Simulation summary

## Ir2HfSc2 (P-3m1, trigonal), +2.25% uniaxial deformation along [11-20], cell otherwise fixed
PET-MAD-S 1.6 (machine-learned potential) results
remark: without LO-TO splitting
highest phonon wavenumber at q = 0 (without LO–TO splitting): 242 cm^-1

## Y3AsTe2 (P-3m1, trigonal), +1.5% (0001) biaxial strain
DFT-PBEsol results
remark: without LO-TO splitting
highest phonon wavenumber at q = 0 (without LO–TO splitting): 207 cm^-1

## Ga2CuLiSe2S2 (C2, monoclinic)
DFT-r2SCAN results
remark: without LO-TO splitting
highest phonon wavenumber at q = 0 (without LO–TO splitting): 398 cm^-1

## Sb3AsO4F4 (P1, triclinic)
rVV10 results
remark: without LO-TO splitting
highest phonon wavenumber at q = 0 (without LO–TO splitting): 678 cm^-1

## ZnKSH (R-3m, rhombohedral)
DFT-PBEsol results
remark: without LO-TO splitting
highest phonon wavenumber at q = 0 (without LO–TO splitting): 1659 cm^-1

## CuRbSeTe2 (C2/c, monoclinic), using the RbAuSeTe2 cell parameters
MACE-MPA-0 (machine-learned potential) results
remark: without LO-TO splitting
highest phonon wavenumber at q = 0 (without LO–TO splitting): 217 cm^-1

## stibnite Sb2S3 (Pnma)
r2SCAN+D3(BJ) results
remark: without LO-TO splitting
highest phonon wavenumber at q = 0 (without LO–TO splitting): 345 cm^-1

## In6N3PAs2 (P31m, trigonal), P = 8 GPa
PET-MAD-S 1.6 (machine-learned potential) results
remark: without LO-TO splitting
highest phonon wavenumber at q = 0 (without LO–TO splitting): 551 cm^-1

## delafossite copper indium oxide (R-3m, rhombohedral), -0.75% strain applied along the [11-20] axis
DFT-HSE06 results
remark: without LO-TO splitting
highest phonon wavenumber at q = 0 (without LO–TO splitting): 677 cm^-1
experiment: unstrained CuInO2 (3-layer polytype, R-3m): highest zone-centre phonon 678 cm⁻¹ (powder, Raman)

## CaZnAsCl (R-3m)
PET-OMAD-S+D3(BJ) (machine-learned potential) results
remark: without LO-TO splitting
highest phonon wavenumber at q = 0 (without LO–TO splitting): 281 cm^-1

## Sr3CaGa2 (P4/mmm)
DFT-HSE06 results
remark: without LO-TO splitting
highest phonon wavenumber at q = 0 (without LO–TO splitting): 129 cm^-1

## NaCuAsO4 (I-4)
DFT-PBEsol results
remark: without LO-TO splitting
highest phonon wavenumber at q = 0 (without LO–TO splitting): 765 cm^-1